Simulation summary

BeZnSeTe in P3m1, No. 156 (at 1 gigapascals) was studied in HSE, where its calculated energy band gap equals 2.35 eV. Within HSE, Ga3AlSbN3 in Pm, No. 6 is found to have a calculated energy band gap of 0.00 eV. Al2In2PAsSb2 in Fmm2, No. 42 was studied in HSE, where its calculated energy band gap equals 0.87 eV. ordered LuW0.5Mo0.5 in P4mm, No. 99 was studied in HSE, where its calculated energy band gap equals 0.00 eV. Hf2NbMo3 in R-3m was studied in HSE, where its calculated energy band gap equals 0.00 eV. Within HISS, V4AgCuC2 in P-6m2, No. 187 is found to have a calculated energy band gap of 0.00 eV. Ir2Ni in P-3m1, No. 164 was studied in HISS, where its calculated energy band gap equals 0.00 eV. InGa5PAs5 in Pmm2, No. 25 was studied in DFT-LDA, where its calculated energy band gap equals 0.34 eV. PbSnSSe in R3m, No. 160 was studied in HSE, where its calculated energy band gap equals 0.42 eV. Hf2ScN in P6_3/mmc, No. 194 (at the lattice parameters of Hf2InN) was studied in r2SCAN+SOC, where its calculated energy band gap equals 0.00 eV. BaAg2Sn2 in Fmmm, No. 69 was studied in HSE12s, where its calculated energy band gap equals 0.00 eV. Within GGA-PBEsol, rock-salt strontium oxide in Fm-3m, No. 225 (+0.8% biaxial strain parallel to (001)) is found to have a calculated energy band gap of 3.10 eV. Experiment gives unstrained SrO (Fm-3m) a band gap of 5.7 eV. BaP3 in C2/m, No. 12 was studied in r2SCAN50, where its calculated energy band gap equals 3.27 eV. MoTiSiGe3 in C2, No. 5 was studied in DFT-LDA, where its calculated energy band gap equals 0.00 eV. Within HSE, MgHg2ZnSe4 in P-42m is found to have a calculated energy band gap of 1.18 eV. Within HSE, foordite tin niobate is found to have a calculated energy band gap of 2.50 eV. In the lab, it shows an optical gap of 2.33 eV (roughly, with about 2.45 eV in most powders from a flux, at an unstated temperature, by diffuse reflectance).